Simulation summary

| Crystal | Space group | System | Functional | Remark | Result | observed |
|---|---|---|---|---|---|---|
| PtAu<sub>4</sub> | I4/m | - | HSE06 | doubtful | density of electronic states g(E) within roughly 0.4 eV on either side of the Fermi level 0.291 states/eV per atom | - |
| Ti<sub>2</sub>AgAu<sub>5</sub> | Cmmm | - | LDA | - | density of electronic states g(E) within roughly 0.4 eV on either side of the Fermi level 0.735 states/eV per atom | - |
| La4Pb3GeO4 | I4mm | on the lattice of La4SnPb3O4 | GAM | doubtful | density of electronic states g(E) within roughly 0.4 eV on either side of the Fermi level 0.426 states/eV per atom | - |
| Ti5AlMo3Ni3 | Cmm2 | - | r2SCAN | - | density of electronic states g(E) within roughly 0.4 eV on either side of the Fermi level 0.844 states/eV per atom; highest phonon frequency at q = 0 for the cell used in the calculation 322.7 cm⁻¹ | - |
| V<sub>3</sub>MoS<sub>5</sub>Se<sub>3</sub> | P3m1 | - | optB86b-vdW | - | density of electronic states g(E) within roughly 0.4 eV on either side of the Fermi level 0.396 states/eV per atom; spin polarization ratio near the Fermi energy -18.09 %; maximum atom-resolved spin moment 0.779 μ_B | - |
| ordered Sr<sub>0.5</sub>Ca<sub>0.5</sub>RuSi<sub>0.25</sub>Ge<sub>0.75</sub> | I4mm | under biaxial strain of +0.8% in the (001) plane | rev-vdW-DF2 | - | density of electronic states g(E) within roughly 0.4 eV on either side of the Fermi level 0.427 states/eV per atom | - |
| BaMn2Ge2 | I4/mmm | - | PBEsol | - | density of electronic states g(E) within roughly 0.4 eV on either side of the Fermi level 0.647 states/eV per atom; spin polarization ratio near the Fermi energy -39.16 %; maximum atom-resolved spin moment 2.270 μ_B | ordered moment 3.66 μB (for Mn, 2 K, neutron powder diffraction) |
| YCu2Ag2Zn2 | Imm2 | - | GAM | - | density of electronic states g(E) within roughly 0.4 eV on either side of the Fermi level 0.459 states/eV per atom; excess enthalpy over a mechanical mixture of I4/mmm YCu<sub>4</sub>Zn<sub>2</sub> and I4/mmm YAg<sub>4</sub>Zn<sub>2</sub> 29.77 meV per atom | - |
| CrAl2ScN | P4/mmm | on the lattice of CrFe2ScN | LDA | - | density of electronic states g(E) within roughly 0.4 eV on either side of the Fermi level 0.643 states/eV per atom; maximum atom-resolved spin moment 0.001 μ_B | - |
| YZrIr<sub>2</sub>Al | F222 | - | HSE06 | - | density of electronic states g(E) within roughly 0.4 eV on either side of the Fermi level 0.534 states/eV per atom | - |
| LuAl | Pm-3m | - | LDA | - | density of electronic states g(E) within roughly 0.4 eV on either side of the Fermi level 0.423 states/eV per atom | - |
| Sc<sub>2</sub>AgF<sub>8</sub> | C2/m | - | mBEEF | - | density of electronic states g(E) within roughly 0.4 eV on either side of the Fermi level 0.211 states/eV per atom | - |
| Sc<sub>6</sub>LiCd<sub>2</sub>Ga<sub>3</sub> | Immm | - | HSE06 | - | density of electronic states g(E) within roughly 0.4 eV on either side of the Fermi level 0.512 states/eV per atom; excess enthalpy over a mechanical mixture of Fm-3m Sc<sub>2</sub>CdGa and Fm-3m Sc<sub>2</sub>LiGa -10.89 meV per atom | - |
| ordered V<sub>2</sub>Si<sub>0.25</sub>Ge<sub>0.75</sub> | P422 | fixed Mo<sub>8</sub>SiGe<sub>3</sub> cell | r2SCAN | - | density of electronic states g(E) within roughly 0.4 eV on either side of the Fermi level 1.022 states/eV per atom | - |
| Nb4S3Se5 | P3m1 | - | rVV10 | - | density of electronic states g(E) within roughly 0.4 eV on either side of the Fermi level 0.748 states/eV per atom | - |
| MgInZr<sub>8</sub>Cu<sub>2</sub> | I4/mmm | - | HISS | - | density of electronic states g(E) within roughly 0.4 eV on either side of the Fermi level 0.562 states/eV per atom | - |